{"formula": "ordered PtSe1.2Te0.8", "sg": "P3m1, No. 156", "case": "ε_[11-20] = +0.75%, uniaxial", "xc": "r2SCAN+D3(BJ)", "lattice constant a [Å]": 3.877, "lattice constant c [Å]": 25.33, "density [g/cm³]": 9.823, "mean distance to the nearest neighbour [Å]": 2.584, "shortest distance from Pt to its first shell of neighbours [Å]": 2.548, "longest distance from Pt to its first shell of neighbours [Å]": 2.647}
{"formula": "InTe (indium(II) telluride)", "sg": "R-3m, No. 166", "case": "-2.4% isotropic strain within the (0001) plane", "xc": "r2SCAN+D3(BJ)", "lattice constant a [Å]": 4.221, "lattice constant c [Å]": 27.16, "density [g/cm³]": 5.763, "mean distance to the nearest neighbour [Å]": 2.799, "shortest distance from Te to its first shell of neighbours [Å]": 2.826, "longest distance from Te to its first shell of neighbours [Å]": 2.826, "lab value": "unstrained InTe (tetragonal, I4/mcm): density = 6.29 g/cm³"}
{"formula": "ZrNbW", "sg": "Imma", "xc": "r²SCAN", "lattice constant a [Å]": 5.404, "lattice constant b [Å]": 5.539, "lattice constant c [Å]": 7.731, "density [g/cm³]": 10.56, "mean distance to the nearest neighbour [Å]": 2.873, "mean distance from Nb to its 6 nearest neighbours [Å]": 2.746}
{"formula": "Au (gold)", "case": "+3% isotropic strain within the (111) plane", "xc": "r²SCAN", "lattice constant a [Å]": 4.154, "density [g/cm³]": 18.31, "mean distance to the nearest neighbour [Å]": 2.870, "shortest distance from Au to its first shell of neighbours [Å]": 2.870, "longest distance from Au to its first shell of neighbours [Å]": 3.003, "strain normal to the (111) plane [%]": -3.905, "lab value": "unstrained Au (Fm-3m): density = 19.32 g/cm³ (cast); unstrained Au (fcc, Fm-3m): a = 4.079 Å (298 K, X-ray diffraction)"}
{"formula": "AlSbO4", "sg": "Cmmm", "xc": "HSE06", "lattice constant a [Å]": 6.276, "lattice constant b [Å]": 6.455, "lattice constant c [Å]": 3.006, "density [g/cm³]": 5.802, "mean distance to the nearest neighbour [Å]": 1.927, "mean distance from Sb to its 6 nearest neighbours [Å]": 1.971}
{"formula": "Na2Rh", "sg": "Fm-3m, No. 225", "case": "external pressure of 4 GPa", "xc": "r²SCAN", "lattice constant a [Å]": 6.358, "density [g/cm³]": 3.848, "mean distance to the nearest neighbour [Å]": 2.753, "shortest distance from Na to its first shell of neighbours [Å]": 2.753, "longest distance from Na to its first shell of neighbours [Å]": 2.753, "change in volume [%]": -21.99}
{"formula": "1T-platinum disulphide", "xc": "HSE06+D3", "lattice constant a [Å]": 3.531, "lattice constant c [Å]": 5.170, "density [g/cm³]": 7.711, "mean distance to the nearest neighbour [Å]": 2.370, "shortest distance from S to its first shell of neighbours [Å]": 2.370, "longest distance from S to its first shell of neighbours [Å]": 2.370, "lab value": "a = 3.54, c = 5.02 Å (CdI2 type (C6)), density = 7.85 g/cm³ (300 K)"}
{"formula": "FrOsF6", "sg": "R-3m", "xc": "HSE06", "lattice constant a [Å]": 8.273, "lattice constant c [Å]": 8.387, "density [g/cm³]": 5.284, "mean distance to the nearest neighbour [Å]": 2.053}
{"formula": "Ta2NbAsP2", "sg": "Amm2", "xc": "r²SCAN", "lattice constant a [Å]": 3.358, "lattice constant b [Å]": 10.07, "lattice constant c [Å]": 5.811, "density [g/cm³]": 9.996, "mean distance to the nearest neighbour [Å]": 2.552}
{"formula": "Li2Na2P2Sr", "sg": "R-3m, No. 166", "xc": "r²SCAN", "lattice constant a [Å]": 4.449, "lattice constant c [Å]": 25.55, "density [g/cm³]": 2.382, "mean distance to the nearest neighbour [Å]": 2.768}
{"formula": "ClO3ScSr2", "sg": "P4/nmm, No. 129", "case": "ε_[110] = +1.5%, uniaxial", "xc": "r²SCAN", "lattice constant a [Å]": 4.106, "lattice constant c [Å]": 14.05, "density [g/cm³]": 4.257, "mean distance to the nearest neighbour [Å]": 2.289, "shortest distance from Cl to its first shell of neighbours [Å]": 2.961, "longest distance from Cl to its first shell of neighbours [Å]": 3.611, "lab value": "unstrained ClO3ScSr2 (P4/nmm): a = 4.081, c = 14.111 Å (single crystal, X-ray diffraction)"}
{"formula": "Al2As2InN", "sg": "P3m1, No. 156", "xc": "r²SCAN", "lattice constant a [Å]": 3.859, "lattice constant c [Å]": 9.369, "density [g/cm³]": 4.572, "mean distance to the nearest neighbour [Å]": 2.210, "shortest distance from As to its first shell of neighbours [Å]": 2.399, "longest distance from As to its first shell of neighbours [Å]": 2.623}